Simulation summary

compound  space group  case  functional  remark  mean atomic volume [Å3/atom]  lab value
orthorhombic MoAsP  No. 29  (001) in-plane biaxial strain of +1%  PET-MAD-S 1.6 (machine-learned potential)  -  16.4  -
triclinic C2H8INOGe  No. 2  at a pressure of 4.5 GPa  rVV10  -  10.0  -
monoclinic Al5CuNi2  No. 3  -  SevenNet-l3i5 (machine-learned potential)  -  13.4  -
Cu3Bi  P63/mmc  -  PBEsol  -  15.6  -
triclinic C20H13Br2P  No. 2  -  r2SCAN+D3(BJ)  doubtful: the cell isn't fully relaxed  11.5  volume 11.92 Å³/atom (170 K, diffraction)
La2Ni4CuSi3  P-4m2  -1% biaxial strain in the (110) plane  PBEsol  -  15.6  -
monoclinic Ga2CuLiSe2S2  No. 5  -  PBEsol  doubtful: two programs disagree under PBEsol  20.7  -
tetragonal IrO2 (iridium oxide)  No. 136  -  HSE06  -  10.4  volume 10.68 Å³/atom (diffraction)
BiSbP2Te6  Cm  -3% biaxial strain in the (100) plane  r2SCAN+D3(BJ)  -  29.7  -
tetragonal Au3Mn  No. 139  -  r2SCAN  not the ground state  17.0  -
monoclinic C5H4N2O2  No. 11  at a pressure of 2 GPa  rVV10  -  8.8  C5H4N2O2 (P21/m) at ambient pressure: volume 10.17 Å³/atom (293 K, diffraction)
trigonal Zn2Hg4S3Te3  No. 156  -  PET-OMat-S+D3(BJ) (machine-learned potential)  -  28.1  -
monoclinic barium bismuthate  No. 12  under uniaxial strain of +3% in the [001] direction  LDA  -  16.1  unstrained BaBiO3 (C2/m): volume 16.42 Å³/atom (diffraction)
tetragonal Ir8Ru  No. 139  under uniaxial strain of +1.5% in the [100] direction  MACE-MPA-0 (machine-learned potential)  -  14.4  -
tetragonal SnZr2  No. 139  -  OFR2  -  22.4  -
In7P4As3  R3m  R3m order with 43% unlike pairs  HSE06  -  26.8  -